First-principles data

GGA-PBE gives a sheet of ZrSnN2Cl2 in C2/m (2 layers) a valence band maximum below the vacuum level of 7.03 eV. PET-MAD-S 1.6 (machine-learned potential) predicts that ordered Ga0.25Al0.75P0.25Sb0.75 in Amm2, #38 has a volume per atom of 26.9 Å³/atom. r2SCAN+D3(BJ) predicts that a sheet of ordered WS0.25Se1.75 in Cm, #8 (1-layer slab) has a cleavage energy Ecl of 0.45 J m⁻². TPSS predicts that Ge substituting for In in InSb in P3m1 (1 in 18) has a calculated gap between the highest occupied and lowest unoccupied levels of 0.000 eV. GGA-PBEsol predicts that a neutral missing As atom in wurtzite gallium arsenide (As-rich limit, 36-atom supercell) has a formation enthalpy of 3.06 eV. GGA-PBE predicts that a Cd atom occupying an Ag lattice site in Mg2PdAg in Cmmm, #65 (+1.2% biaxial strain in the (110) plane, 1/8 doping) has a substitution energy E_sub of 0.21 eV. GGA-PBEsol gives a neutral In vacancy (2-fold site) in KCo2In9 in P6/mmm (24-atom cell, from the pure elements) (remark: doubtful: it includes the strain energy of another functional's geometry) a formation enthalpy of 1.97 eV. rev-vdW-DF2 gives Sn3V2O8 in C2, #5 a lowest optical phonon frequency at Γ (imaginary shown as negative) of 25.93 cm⁻¹. PBE+D3 predicts that the (11-20) surface of MgZnO2 in R3m (9.8 Å film) has a valence band maximum below the vacuum level of 5.53 eV. Measurements on the (110) surface of InP (F-43m) find an electron affinity of 4.4 eV ((110) face, derived from the photoelectric threshold). GGA-PBE gives a (110)-oriented surface of indium phosphide (InP) (film 8.4 angstroms in thickness) a conduction band minimum below the vacuum level of 4.02 eV. GGA-PBEsol gives a (110)-oriented surface of Ru3Ni in Pmmm, #47 (film 6.5 angstroms in thickness) a work function Φ of 5.16 eV. GGA-PBEsol predicts that the (10-10) surface of NiFe in R-3m (5.0 Å film) has a work function Φ of 4.66 eV. GGA-PBE predicts that an Al atom occupying a Cd lattice site (site 2 of 2) in MgCd2Zn3O6 in P3m1, #156 (1 of 6 replaced) has an a-axis lattice constant of 3.382 angstrom, a cell length c of 16.34 angstrom, a ⟨dNN⟩ (dopant site, 4-fold coordination) of 1.795 angstrom and a volumetric strain based on volume per atom of -2.397 %. r2SCAN+rVV10 gives MnCl3 in P3212 (remark: not the ground state) a maximum spin magnetic moment on a single atom of 3.615 μB. MACE-MPA-0 (machine-learned potential) gives Pd3PtAl3Ge in R3, #146 an elastic-constant Debye temperature TD of 330.0 K. Measurements on Al2O3 (phase not stated) find a mean surface energy of 0.905 J/m² (face). PBE+D3(BJ) gives a (100)-oriented surface of theta-alumina (film 22.9 angstroms in thickness) (remark: doubtful: it includes the strain energy of another functional's geometry) a specific surface energy of 1.02 J m⁻². GGA-PBEsol gives a (100)-oriented surface of CoAl6 in C2/m, #12 (film 12.9 angstroms in thickness) (remark: doubtful: it includes the strain energy of another functional's geometry) a specific surface energy of 0.90 J m⁻². rVV10 gives a sheet of SnBiSbS4 in R3m, #160 (2 ML) a calculated smallest direct gap of 0.570 eV. optB88-vdW predicts that the (010) surface of PdNiGe2 in Pmn21 (11.2 Å film) has a density of states N(E) averaged over approximately EF ± 0.2 eV of 0.456 states/eV per atom. GGA-PBE predicts that a (11-20)-oriented surface of LiMgH3 in R3c, #161 (film 7.4 angstroms in thickness) has a conduction band minimum below the vacuum level of 2.38 eV. GGA-PBE gives a neutral missing N atom (site 3 of 8) in ordered Si0.5Ge2.5N4 in Pm, #6 (28-atom supercell) an average outward displacement of the defect's nearest neighbors of -0.107 angstrom and a largest displacement of a host atom of 0.141 angstrom. LDA predicts that yttrium niobate (YNbO4) in P2/c, #13 has a directionally averaged hole effective mass (harmonic mean) of 1.732 mₑ. GGA-PBEsol predicts that a (11-20)-oriented surface of Ca2SbBr in P-6m2, #187 (film 10.6 angstroms in thickness) has a valence band maximum below the vacuum level of 4.45 eV. HSE06@PBE predicts that the (010) surface of In2GaAlP4 in Cm (8.0 Å film) has a valence band maximum below the vacuum level of 5.92 eV. GGA-PBE gives ordered In0.4Al0.6P in Imm2, #44 a calculated band gap of 1.28 eV. PET-MAD-S 1.6 (machine-learned potential) predicts that a sheet of ordered Hf0.5Zr0.5STe in Pm, #6 (1-layer slab) (remark: doubtful: it includes the strain energy of another functional's geometry) has a formation energy of -1.39 eV/atom. CHGNet 0.3.0 (machine-learned potential) predicts that a (001)-oriented surface of β-lanthanum (film 20.4 angstroms in thickness) has a specific surface energy of 0.54 J m⁻². PBE+D3(BJ) predicts that NbWS4 in P-6m2, #187 has a density of states N(E) averaged over approximately EF ± 0.4 eV of 0.361 states/eV per atom. PET-OMat-S (machine-learned potential) predicts that an In atom occupying a Cd lattice site in ordered Mg0.5Cd0.5S0.5Se0.5 in P3m1, #156 (1 of 9 replaced) has a substitution energy E_sub of 0.67 eV. PBE0@PBE gives Li2AgSb in Cmcm, #63 a calculated largest gap near EF of 1.147 eV and a calculated gap between the highest occupied and lowest unoccupied levels of 1.147 eV. GGA-PBE gives MgLuYAl in F-43m a density of states N(E) averaged over approximately EF ± 0.2 eV of 0.561 states/eV per atom and an average Fermi velocity of 3.960 10⁵ m/s. GGA-PBE predicts that a (11-20)-oriented surface of In2AlAs2Sb in P3m1, #156 (film 8.6 angstroms in thickness) has a conduction band minimum below the vacuum level of 3.86 eV.